DFT results

We ran GGA-PBEsol on the (0 0 1) surface of MgZr2O5 [Cmcm] (slab thickness = 15.6 Å) and found that its VBM depth below vacuum is 5.40 eV. When Se substituting for P in MoP [P-6m2] (under +2% of biaxial strain in the (0001) plane, 1 in 18) is calculated with GGA-PBE, the lattice constant a is 3.308 Å, the length of lattice vector c is 3.168 Å, the doped-site bond distance d_avg, averaged over the 6 nearest neighbours is 2.537 Å and the ΔV_atom/V_atom is 0.388 %. When an atomically thin sheet of SnO [Pmn21] (thickness 1 layer) is calculated with LDA (remark: doubtful), the effective mass of electrons is 0.41 m₀. We ran rSCAN on a neutral vacancy on the barium sublattice in cubic perovskite BaMoO3 (vs. pure elements, 40 atoms/cell) (remark: doubtful: it includes the strain energy of another functional's geometry) and found that its formation energy is 4.06 eV. When an atomically thin sheet of GaSe [P-6m2] (4L) is calculated with SevenNet-0+D3(BJ) (machine-learned potential), the cleaving energy is 0.32 J/m2. When the (11-20) surface of RuCoNi [P3m1] (3.9 Å film) is calculated with GGA-PBEsol (remark: doubtful: it includes the strain energy of another functional's geometry), the surface formation energy is 2.80 J/m2. We ran LDA on TiBrCl [P4/nmm] and found that its hole conductivity effective mass (directional harmonic mean) is 1.725 m₀, its C11 is 50.63 GPa, its C12 is 136.2 GPa, its C13 is 12.57 GPa, its C33 is 173.8 GPa and its C44 is 13.44 GPa. We ran GGA-PBE on a neutral Si-on-Ge antisite in Co4GeSi3 [R3] (32-atom cell, from the pure elements) and found that its formation energy is -0.91 eV. We ran r²SCAN+D3(BJ) on In2Ga3AlN6 [P3m1] (remark: doubtful: it includes the strain energy of another functional's geometry) and found that its ΔHf is -0.57 eV atom⁻¹. When Hf substituting for Zr in ZrCu5 [F-43m] (1 in 4) is calculated with GGA-PBEsol, the electronic DOS in a window of about ±0.4 eV centered on the Fermi energy is 0.456 states/eV per atom. We ran PBE0@PBE on the (010) surface of Cd2ZnSeTe2 [Imm2] (8.7 Å film) and found that its computed bandgap energy is 2.69 eV. When Zr3Ag3Sn2 [P4mm] is calculated with PET-OMat-S (machine-learned potential), the ΔHf is -0.24 eV atom⁻¹. When the (1 0 1) surface of ThCr2Si2-type BaRu2As2 (slab thickness = 4.0 Å) is calculated with GGA-PBEsol, the VBM depth below vacuum is 3.98 eV. We ran r²SCAN on calcium-site sodium in 6R-CaSi2 (1 in every 8 substituted) and found that its electronic DOS in a window of about ±0.4 eV centered on the Fermi energy is 0.125 states/eV per atom. When a neutral vacancy on the sodium sublattice in NaSi2N3 [Cm] (vs. pure elements, 36 atoms/cell) is calculated with r²SCAN, the formation energy is 3.27 eV. We ran optB88-vdW on aluminum-site zinc in AlB2P3 [P3m1] (1 in every 4 substituted) (remark: doubtful: it includes the strain energy of another functional's geometry) and found that its substitution energy E_sub is 0.67 eV. We ran WC on the (1 0 0) surface of rutile TiO2 (slab thickness = 7.0 Å) (remark: doubtful: it includes the strain energy of another functional's geometry) and found that its surface formation energy is 0.98 J/m2. When TiO2 (rutile, P42/mnm) is measured, the mean surface energy is 2.2 J/m² (calorimetry). We ran LDA on zinc-blende InSb (remark: doubtful) and found that its C11 is 64.27 GPa and its C12 is 39.96 GPa. Experimentally, it has a C11 of 66.69 GPa (single crystal, 300 K) and a C12 of 36.7 GPa (zincblende, 298 K). We ran GGA-PBE on FeTeS [Pmn21] and found that its computed direct gap Eg,dir is 0.538 eV. When rock-salt HfN is calculated with RPBE, the V/N is 11.9 Å³ per atom. When it is measured, the volume is 11.53 Å³/atom (diffraction). We ran PBE+D3(BJ) on an atomically thin sheet of ZrVAs2Cl2 [Pm] (thickness 1 layer) and found that its electronic DOS in a window of about ±0.2 eV centered on the Fermi energy is 0.566 states/eV per atom, its spin polarization near the Fermi level is 77.35 % and its maximum spin magnetic moment on a single atom is 1.029 Bohr magnetons. When antimony-site tin in trigonal Cs3Sb2Br9 (1 in every 4 substituted) is calculated with GGA-PBE, the substitution energy E_sub is 0.01 eV. When Th2Cu [I4/mcm] is calculated with GGA-PBEsol, the electronic DOS in a window of about ±0.4 eV centered on the Fermi energy is 1.137 states/eV per atom. When the (11-20) surface of In2GaAsSb2 [P3m1] (slab thickness = 6.6 Å) is calculated with HSE, the conduction band minimum below the vacuum level is 4.29 eV.